evGW0@PBEsol predicts that Ga5Sc3N8 (P3m1) (on the lattice of Ga5Al3N8) has a calculated band-gap energy of 4.32 eV.
r2SCAN gives CrCuTe4 (P2/m) a cell volume per atom of 27.0 Å3/atom.
PBEsol predicts that ZnGePSb (Cc) has a ΔH_f of -0.07 eV/atom.
PBEsol gives MgZn4Se3Te2 (R3m) a wavenumber of the lowest-lying optical phonon at the Brillouin zone centre (negative if imaginary) of 27.19 cm⁻¹.
PBEsol gives Al4Ir2MoNb (P-4m2) a K_0 of 153 GPa.
r2SCAN gives Sc6N3S2O (C2/m) a cell volume per atom of 13.3 Å3/atom.
r2SCAN+SOC predicts that PbSi6C (P3m1) has a density of states N(E) averaged over approximately E_F ± 0.2 eV of 0.214 states/eV per atom.
r2SCAN predicts that YTiNO2 (I212121) has a lattice parameter along the a axis of 5.460 Å, a b lattice parameter of 5.488 Å, a cell parameter along the c axis of 7.661 Å, a crystallographic density D_x of 5.289 g/cm3, a nearest-neighbor distance averaged over all atoms of 2.031 Å and an average distance d_avg from Ti to the 6 nearest atoms of 1.997 Å.
EAM (force field) predicts that Co2NiAl (P4/mmm) (remark: doubtful: it relaxed to a cell whose proportions differ from the given one's by over 8%; without LO-TO splitting) has an ω_max(Γ) of 332 cm⁻¹.
vdW-DF3-opt1 gives LiHfRhPb (F-43m) a ΔH_f of -0.50 eV/atom.
r2SCAN+SOC predicts that LaZn2HgSi (I4mm) has a cell volume per atom of 20.2 Å3/atom.
HISS predicts that moganite (O2Si) (C2/c) has a calculated direct gap E_g,dir of 9.074 eV. Measurements on O2Si (P42/mnm) find an optical gap of 8.75 eV (single crystal, 290 K, optical absorption threshold).
r2SCAN gives La2PtPdP2 (P-6m2) (-2% biaxial strain in the (0001) plane) a lattice parameter along the a axis of 4.163 Å, a cell parameter along the c axis of 8.295 Å, a crystallographic density D_x of 8.552 g/cm3, a nearest-neighbor distance averaged over all atoms of 2.659 Å, a minimum first-shell distance around Pt of 2.404 Å and a longest center-to-vertex distance in the Pt coordination polyhedron of 2.404 Å.
PBEsol gives F6SbTl (C2/m) (+1% isotropic strain within the (001) plane) a cell volume per atom of 19.7 Å3/atom.
rev-vdW-DF2 predicts that C2N2TaTi3 (P3m1) has a density of states N(E) averaged over approximately E_F ± 0.2 eV of 0.362 states/eV per atom.
r2SCAN+rVV10 predicts that PtTe5 (Cmmm) (remark: without LO-TO splitting) has an ω_max(Γ) of 164 cm⁻¹.
r2SCAN0 predicts that In3N8Sc5 (Pmmm) has a cell volume per atom of 11.7 Å3/atom.
HSE06 predicts that HfZn3 (Pm-3m) has a K_0 of 102 GPa.
r2SCAN gives IrTa3 (Pm-3n) (in the Mo3Ir lattice) a wavenumber of the lowest-lying optical phonon at the Brillouin zone centre (negative if imaginary) of 111.7 cm⁻¹.
r2SCAN gives D022 Al3Ta (-0.5% isotropic strain within the (100) plane) a density of states N(E) averaged over approximately E_F ± 0.2 eV of 0.149 states/eV per atom, an elastic strain energy of 0.725 meV per atom, a mean in-plane normal stress in the tension-positive convention of -1.520 GPa and a ⟨v_F⟩ of 3.423 10⁵ m/s.
HSE06 predicts that Al2C3Ta (P-3m1) has an elastic constant C33 of 446.1 GPa, an elastic constant C44 of 78.04 GPa, a VRH Poisson's ratio of 0.286, an aggregate compressional wave velocity V_P of 7.317 km s⁻¹, an isotropic aggregate V_S of 4.004 km s⁻¹ and an elastic Debye temperature θ_D of 612.4 K.
r2SCAN predicts that Cs3K2LiSb2 (R-3m) has a total (electronic + ionic) dielectric constant of 13.1.
r2SCAN predicts that Pt2Ni2Cu3Ru (Fmmm) has a density of states N(E) averaged over approximately E_F ± 0.4 eV of 1.061 states/eV per atom, a highest phonon frequency at q = 0 for the cell used in the calculation of 271.6 cm⁻¹ and a formation energy referenced to the P4/mmm phases of PtNiCu2 and PtNiRu2 of 41.34 meV per atom.
PBEsol predicts that IrPtRhTi (Pmmm) (uniaxial strain ∥ [100]: -1.5%) has a cell volume per atom of 14.1 Å3/atom.